Computed values

[r2SCAN] In6Te3Se2S, 2D sheet (remark: doubtful): electron affinity = 4.09 eV
[PBE] NiPtGeSi in Pm: formation energy = -0.48 eV/atom
[rigid-ion Morse (force field)] MgTiO3(100) in C2/m, t_film = 6.3 Å: surface energy = 0.67 J/m2
[PBE] NaMnP in P4/nmm: density of states within about 0.4 eV of the Fermi level = 0.595 states/eV per atom, spin polarisation near the Fermi level = -27.79 %, largest spin moment on one atom = 1.527 μB; vs observed: ordered moment 3.63 μB (powder, for Mn, 15 K, neutron diffraction)
[HSE06] α-PbO2-type SnO2(100), t_film = 7.2 Å: computed smallest direct gap = 2.629 eV; vs observed: SnO2 (Pbcn): band gap 3.79 eV (film, (100) face, optical transmittance)
[PBE] cristobalite-type AlPO4(100) in I-4, t_film = 10.2 Å: computed smallest direct gap = 3.837 eV
[r2SCAN] tetragonal BiOBr in P4/nmm, 2D sheet, 1-layer: ionization energy = 7.57 eV; vs observed: BiOBr (P4/nmm): ionisation energy 5.94 eV (as-prepared powder, UPS)
[LDA] LiBiF6 in R-3: computed widest gap near the Fermi level = 5.293 eV, computed gap between filled and empty levels = 2.646 eV
[r2SCAN] HfZrN in Pmn21, substitutional Nb impurity at the Zr site, 1 of 8 replaced: density of states within about 0.4 eV of the Fermi level = 0.399 states/eV per atom
[PBE0@PBE] Mg2CdO3 in Immm: computed smallest direct gap = 4.479 eV
[LDA] ReMoWO9 in P3m1: computed band gap = 0.00 eV
[PBE] ordered Mg0.5Zn0.5Se in P3m1: mean electron effective mass = 0.13 m_e
[PBE] NiCoPd(11-20) in P3m1, t_film = 6.6 Å: net magnetic moment = 1.02 μB/atom
[r2SCAN] K2AlBZrO6 in R3m (remark: doubtful: it includes the strain energy of another functional's geometry): energy of mixing from K2B2ZrO6 and K2Al2ZrO6 in the R-3m structure = 29.24 meV/atom
[PBEsol] NiZnSn8 in C222, (100) surface, 12.9 Å film (remark: doubtful: it includes the strain energy of another functional's geometry): surface energy = 0.78 J/m2
[PBEsol] rutile VO2 in P42/mnm, (100) surface, 9.1 Å film: surface energy = 0.71 J/m2
[PBE+D3] ordered In0.5Ga0.5As0.5P0.5 in Pmc21: volume = 24.7 Å³/atom
[PBEsol] Ti2NbN3 in I4/mmm, (001) surface, 19.4 Å film (remark: doubtful: it includes the strain energy of another functional's geometry): surface energy = 1.72 J/m2
[PBE] InAlO3 in R3c, neutral O vacancy, 40-atom cell: computed widest gap near the Fermi level = 1.573 eV, computed gap between filled and empty levels = 1.573 eV
[PBE] AuAg(10-10) in R-3m, t_film = 6.8 Å: density of states within about 0.2 eV of the Fermi level = 0.334 states/eV per atom
[PBEsol] SnGe in P-3m1, (10-10) surface, 3.7 Å film, hydrogen-capped: ionization energy = 4.45 eV
[vdW-DF-C09] Hf2ZrTiS8 in P2/m, sheet, 1 layer: electron affinity = 5.55 eV
[PBE] ZrFePdSi2 in I-4m2, substitutional W impurity at the Zr site, 1 of 5 replaced: lattice constant a = 3.818 Å, lattice constant c = 10.02 Å, mean distance from the doped site to its 16 nearest neighbours = 3.029 Å, change in volume per atom = -1.599 %
[PBE] fcc Ir in Fm-3m, neutral H interstitial, 27-atom cell: largest shift of a host atom = 0.045 Å
[PBE] ordered ScTa0.5Nb0.5O4 in Cmmm: lattice constant a = 6.704 Å, lattice constant b = 6.925 Å, lattice constant c = 6.268 Å, density = 5.612 g/cm³, mean distance to the nearest neighbour = 2.007 Å, shortest distance between two atoms = 1.965 Å
[PBE+D4] cubic CdSe(110) in F-43m, t_film = 4.3 Å: surface energy = 0.39 J/m2
[PBE] ScPb2NbO6 in Amm2, neutral Nb interstitial, supercell of 30 atoms (remark: doubtful: the moment doesn't fit the electron count, so bands are partly filled on this k-mesh): net spin moment of the cell = 0.876 μB, largest spin moment on one atom = 0.519 μB
[HSE06@PBE] In3Al2As5 in Imm2, (100) surface, 4.2 Å film: computed band gap = 2.23 eV
[SevenNet-l3i5 (machine-learned potential)] Al2CTe in R3m: shear modulus (Hill average) = 27.08 GPa, Young's modulus (Hill average) = 71.51 GPa, elastic constant C11 = 140.2 GPa, elastic constant C12 = 59.53 GPa, elastic constant C13 = 24.17 GPa, elastic constant C33 = 113.0 GPa
[PBEsol] CdGeN2 in P3m1: bulk modulus = 129 GPa
[HSE06] ordered TlCl0.5Br0.5(11-20) in R-3m, t_film = 6.8 Å: computed band gap = 2.64 eV
[PBE+D3(BJ)] ordered In0.75Ga0.25Se0.75S0.25 in P3m1, substitutional Sn impurity at the Ga site, biaxially strained by -1.6% in the ordered crystal's own (0001) plane, 1 out of 4: lattice constant a = 3.863 Å, lattice constant c = 16.60 Å, mean distance from the doped site to its 4 nearest neighbours = 2.733 Å, change in volume per atom = 0.671 %